Calculated properties

ordered AgCl$_{0.5}$Br$_{0.5}$ (space group Fmm2)
functional: DFT (PBEsol)
average volume per atom: 30.0 Å³/atom

A15 Nb3Ga (space group Pm-3n)
functional: HISS
average volume per atom: 17.0 Å³/atom
measured: volume 17.21 Å³/atom (diffraction)

CdSn$_{2}$O$_{2}$Br$_{2}$ (space group C2/m)
functional: r2SCAN+rVV10
average volume per atom: 22.4 Å³/atom

Pt$_{4}$CuAg (space group I$\bar{4}$m2)
functional: DFT (PBEsol)
average volume per atom: 16.3 Å³/atom